| crystal | symmetry | method | remark | ΔH<sub>f</sub> [eV/atom] | measured |
|---|---|---|---|---|---|
| ordered ZnSe<sub>0.25</sub>Te<sub>0.75</sub> | R3m | PET-MAD-S 1.6+D3(BJ) (machine-learned potential) | - | -0.62 | - |
| ThSi | Pm-3m | PBEsol | - | -0.43 | ThSi (Pnma): formation enthalpy -30.6 kcal/mol (298 K) |
| ZrGeSn2S4Se4 | P3m1 | LAK | doubtful: it includes the strain energy of another functional's geometry | -0.62 | - |
| Sc<sub>6</sub>InN<sub>7</sub> | R-3m | MACE-MPA-0 (machine-learned potential) | - | -1.63 | - |
| Mg2HfNbO6 | P4/mmm | PBE | doubtful: it includes the strain energy of another functional's geometry | -2.38 | - |
| Hg<sub>2</sub>Sn | Fm-3m | LDA | - | 0.03 | - |
| Cd4BeZnSe2Te4 | P3m1 | PBE | doubtful: it includes the strain energy of another functional's geometry | -0.34 | - |
| InAg<sub>7</sub>O<sub>4</sub> | R-3m | MACE-MPA-0 (machine-learned potential) | doubtful: it relaxed to a cell whose proportions differ from the given one's by over 8% | -0.23 | - |
| MgSb2O6 | Cmmm | r2SCAN | - | -1.95 | MgSb2O6 (bystromite (tetragonal), P42/mnm): formation enthalpy -1743 kJ/mol, or -2.007 eV/atom (powder, 298.15 K, high-temperature oxide melt solution calorimetry) |
| GeSi<sub>2</sub>C<sub>3</sub> | P3m1 | r2SCAN+rVV10 | - | 0.50 | - |
| NbO<sub>2</sub> | I4<sub>1</sub>/a | PBE | doubtful: it includes the strain energy of another functional's geometry | -2.51 | NbO2 (tetragonal, I41/a): formation enthalpy -807 kJ/mol (298 K) |
| BiGaO<sub>3</sub> | R-3c | PBE | - | -1.44 | - |
| KLaHf<sub>2</sub>O<sub>6</sub> | Amm2 | PBEsol | - | -3.36 | - |
| WReS<sub>4</sub> | P-6m2 | LDA | - | -0.89 | - |
| Ni3AgZn4 | Cmmm | PBE | - | -0.19 | - |
| Ba<sub>2</sub>ZrSnO<sub>6</sub> | Fm-3m | MACE-MPA-0 (machine-learned potential) | - | -2.88 | - |
| LiMo<sub>3</sub>Se<sub>6</sub> | P-3m1 | PBE+D3(BJ) | - | -0.52 | - |
| Cu3Co | Cmmm | LDA | - | 0.12 | - |
| RuCoNiSi<sub>6</sub> | Imm2 | PBE | - | -0.39 | - |
| MoTe<sub>2</sub> | Pa-3 | rev-vdW-DF2 | - | 0.12 | MoTe2 (P21/m): formation enthalpy -84 kJ/mol, or -0.2902 eV/atom (powder, 298.15 K, quoted from O'Hare and Hope) |
| Ba<sub>2</sub>LaNbO<sub>6</sub> | C2/m | PBE | - | -3.02 | - |
| GaYN<sub>2</sub> | Cm | PBE | - | -0.86 | - |
| SrFeF<sub>4</sub> | Cmc2<sub>1</sub> | PBE+U | - | -3.38 | - |
| Ca2LaVO6 | P21/c | PBE+U | - | -3.13 | - |
| CsLuS<sub>2</sub>O<sub>8</sub> | C2/m | MACE-MPA-0+D3(BJ) (machine-learned potential) | - | -2.38 | - |
| Cs<sub>4</sub>IrPtF<sub>12</sub> | P-3m1 | r2SCAN | doubtful: it includes the strain energy of another functional's geometry | -2.42 | - |
| Cu2InGaO4 | P-3m1 | PBEsol | - | -1.25 | - |
| inverse perovskite Ba<sub>3</sub>PbO | - | r2SCAN | - | -1.63 | - |
| Pd4Cu5Sn3 | P3m1 | LDA | - | -0.25 | - |
| ordered Ge<sub>0.25</sub>Sn<sub>0.75</sub>O | P4mm | rev-vdW-DF2 | - | -1.38 | - |
| NbWAl<sub>2</sub>N<sub>4</sub> | P3m1 | PBE | doubtful: it includes the strain energy of another functional's geometry | -0.78 | - |
| PdC<sub>6</sub> | P6/mmm | LDA | - | 0.35 | - |